According to AM05, Ge2SbGaTe5 (P3m1) (+2.4% uniaxial strain along [0001]) has a computed electronic band gap of 0.0 eV.
At the HSE03 level, a nanosheet of HfSeTe (+2.4% biaxial strain in its plane) shows a computed electronic band gap of 0.6 eV.
According to HSE06@PBE, InGaAl2O6 (indium gallium aluminum oxide) (R3) (-2% uniaxial strain along [0001]) has a computed electronic band gap of 5.0 eV.
At the GW (G0W0@PBE) level, Pb2SSe (R-3m) shows a computed electronic band gap of 0.6 eV. Measurements on PbS0.5Se0.5 (alloy, Fm-3m) find a band gap of 0.33 eV (300 K).
According to HSE06@PBE, K2Te (P63/mmc) has a computed electronic band gap of 2.6 eV.
According to DFT-r2SCAN, CuSbZr2O6 (P4/mmm) has a computed electronic band gap of 0.6 eV.
According to r2SCAN+rVV10, Ga2ScBN4 (P3m1) has a computed electronic band gap of 2.3 eV.
According to DFT-r2SCAN, Ca2ZrTiO6 (calcium zirconium titanium oxide) (P4/mmm) has a computed electronic band gap of 2.1 eV.
At the GW (G0W0@LDA) level, wurtzite aluminum nitride (+3.6% shear strain between [0001] and [1-100]) shows a computed electronic band gap of 5.6 eV. Measurements on unstrained AlN (2H, P63mc) find a band gap of 6.2 eV (direct).
At the DFT-PBE level, Ti8Si5Ge3 (Pm) (+2% uniaxial strain along [010]) shows a computed electronic band gap of 0.0 eV.
According to DFT (LDA), molybdenum diboride (P6/mmm) (on the lattice of MnB2) has a computed electronic band gap of 0.0 eV. When unstrained MoB2 (hexagonal, P6/mmm) is measured, the band gap is 0 eV (metallic, no gap).
At the DFT-HSE06 level, LiCuCl2 (R-3m) (at 3 GPa) shows a computed electronic band gap of 4.2 eV.
At the DFT-PBEsol level, Pb2BiTaO6 (lead bismuth tantalum oxide) (Amm2) shows a computed electronic band gap of 1.5 eV.
At the DFT-PBE level, 8H-silicon carbide (-0.5% uniaxial strain along [1-100]) shows a computed electronic band gap of 1.7 eV. Experimentally, unstrained SiC (8-layer polytype, P63mc) has a band gap of 2.8 eV (optical).
According to HSEsol, wurtzite gallium(III) nitride has a computed electronic band gap of 2.9 eV. Experiment gives it a band gap of 3.45 eV (wurtzite, 298 K).
According to DFT-HSE06, YAl2N3 (yttrium aluminum nitride) (P3m1) has a computed electronic band gap of 3.3 eV.
At the DFT-PBE level, La2CoVS6 (P4/mmm) shows a computed electronic band gap of 0.0 eV.
At the GW (G0W0@PBE) level, CdZnS2 (cadmium zinc sulfide) (P-4m2) (+1% biaxial strain in the (110) plane) shows a computed electronic band gap of 2.1 eV.
At the HSE06@PBE level, alpha-mercurous molybdate (+0.8% uniaxial strain along [001]) (remark: doubtful: the k-points may have missed a band edge, or a crossing of bands) shows a computed electronic band gap of 2.6 eV.
According to LAK, aluminum antimonate (P3_121) has a computed electronic band gap of 3.4 eV.
According to optB88-vdW, SnTiS2Te2 (Pm) has a computed electronic band gap of 0.0 eV.
According to AM05, Na6CTe (P-6m2) (on the lattice of Na6CSe) has a computed electronic band gap of 0.0 eV.
According to HSE06@PBE, ZrWO5 (zirconium tungsten oxide) (I4mm) (at 6 GPa) has a computed electronic band gap of 3.3 eV.
At the DFT (LDA) level, Pb2Si6C7Ge (P3m1) (-3.6% biaxial strain in the (0001) plane, other dimensions held) shows a computed electronic band gap of 0.0 eV.
At the GLLB-SC level, Pb3ZrTi2O9 (Pmm2) (+2% biaxial strain in the (001) plane) shows a computed electronic band gap of 3.7 eV.
At the LAK level, simple cubic silicon (started as R-3m) shows a computed electronic band gap of 0.0 eV. When Si (cubic, Fd-3m) is measured, the band gap is 1.12 eV (298 K).
At the DFT-PBEsol level, CdMnTe2 (cadmium manganese telluride) (Cmmm) shows a computed electronic band gap of 0.0 eV. In experiments on CdMnTe2 (alloy, F-43m), the band gap is 2.1 eV (293 K, optical absorption edge).
At the HSE06@PBE level, YAlO3 (I4/mcm) (at 16 GPa) shows a computed electronic band gap of 5.6 eV.
At the DFT-PBEsol level, Ga7AlN2As6 (R3) shows a computed electronic band gap of 0.0 eV.
According to HSE06@PBE, Sr2HfZrO6 (Pmna) has a computed electronic band gap of 5.6 eV.
At the LAK level, Hg2SeTe (P-4m2) shows a computed electronic band gap of 0.0 eV.
According to DFT (LDA), Ga5SbAs4 (R3m) has a computed electronic band gap of 0.0 eV.